Computed values

Compound & Space group & Case & Theory & Remark & Result & observed \\
\hline
ThCu2 & P6/mmm & neutral Ar interstitial, 36-atom cell, Cu-rich & r2SCAN+rVV10 & - & formation energy 5.7 eV & - \\
orthorhombic As1 Cr2 Sb1 & Pmn2$_{1}$ & - & PET-OMat-S (machine-learned potential) & - & volume 18 Å³/atom & - \\
CdI2-type hafnium diselenide & - & isolated sheet, 2 layers & PBE & - & electron affinity 5.0 eV & - \\
orthorhombic Mo1 Si8 W3 & Pmmm & Al replacing Si (next to 5 Si and 5 W), 1 in 16 & r2SCAN & - & density of states within about 0.4 eV of the Fermi level 0.162 states/eV per atom & - \\
t-hafnia & - & neutral Hf interstitial, 24-atom cell, O-rich & PBEsol & doubtful & formation energy 15.2 eV & - \\
tetragonal Au3 Cu1 In2 (1 1 0) surface & P4mm & 10.0 Å film & WC & - & work function 4.6 eV & - \\
Ge2SiC & Pmn21 & - & LDA & - & density of states within about 0.2 eV of the Fermi level 0.241 states/eV per atom & - \\
NiAs-type chromium monotelluride (11$\bar{2}$0) surface & P6$_{3}$/mmc & 8.2 Å film & PBE & - & calculated band gap 0.0 eV & bulk CrTe (B8_1 (NiAs type), P63/mmc): band gap = 0 eV (metallic, no gap) \\
tetragonal Ge3 Pt8 Si1 & I4/mmm & - & PBE & doubtful: it includes the strain energy of another functional's geometry & energy of mixing from Pt2Si and Pt2Ge in the I4/mmm structure 6.032 meV/atom & - \\
otavite (cadmium carbonate) & - & - & PET-MAD-S 1.6 (machine-learned potential) & - & volume 11 Å³/atom & volume = 11.39 Å³/atom (diffraction) \\
monoclinic N4 Ti3 Zr1 (0 1 0) surface & C2/m & 7.6 Å film & PBEsol & - & surface energy 2.9 J/m2 & - \\
Pt1 Te1 & - & (10$\bar{1}$0)-oriented slab, about 7 Å thick & LDA & - & work function 4.8 eV & - \\
α-quartz SiO2 & P3221 & (0001) surface, 5.5 Å film & PBE0@PBE & - & calculated band gap 6.3 eV & bulk SiO2 (quartz, P3121): band gap = 9.0 eV (approximate) \\
tetragonal O8 Sc1 Si2 Ta1 & I$\bar{4}$m2 & - & SevenNet-0 (machine-learned potential) & - & bulk modulus 214 GPa & - \\
orthorhombic germanium monoselenide & - & isolated sheet, 1 layer & LDA & - & calculated band gap 1.1 eV & GeSe (Pnma): band gap = 1.26 eV (nanostructure, 4 layers, diffuse reflectance) \\
tetragonal Ga1 In3 Te4 & I$\bar{4}$2m & Al replacing Ga, 1 in 4 & SevenNet-l3i5 (machine-learned potential) & - & substitution energy -0.3 eV & - \\
B1 hafnium mononitride & - & neutral N interstitial, 32-atom cell, N-rich & SevenNet-l3i5 (machine-learned potential) & - & formation energy 2.3 eV & - \\
HfTiSi4 & F222 & (110) surface, 4.2 Å film & PBEsol & - & mean distance to the nearest neighbour 2.455 Å; distance between the film's outermost nuclei 3.046 Å; shortest distance between two atoms 2.389 Å & - \\
monoclinic As1 Cs2 H4 O8 P1 & Pm & - & PBEsol & - & mean electronic relative permittivity 2.530; long-wavelength refractive index (mean over directions) 1.591 & - \\
monoclinic Bi1 S1 Sb1 Te2 (0 1 0) surface & Pm & 14.7 Å film & LDA & - & surface energy 0.5 J/m2 & - \\
tetragonal calcium molybdate & I4$_{1}$/amd & - & r2SCAN & - & mean electron effective mass 1.21 m_e & - \\
HfTiO4 & Pc & - & LDA & doubtful: it includes the strain energy of another functional's geometry & formation energy -3.7 eV/atom & HfTiO4 (orthorhombic alpha-PbO2 type, disordered, Pbcn): formation enthalpy = -2034 kJ/mol (powder, 298 K, oxide-melt solution calorimetry with tabulated oxide enthalpies) \\
rhombohedral Mg1 O2 Zn1 (10$\bar{1}$0) surface & R$\bar{3}$m & 4.3 Å film & PBE & - & ionization energy 4.0 eV & - \\
ScHO2 & Cmc21 & sheet, 3 layers & HSE06 & - & calculated band gap 5.5 eV & - \\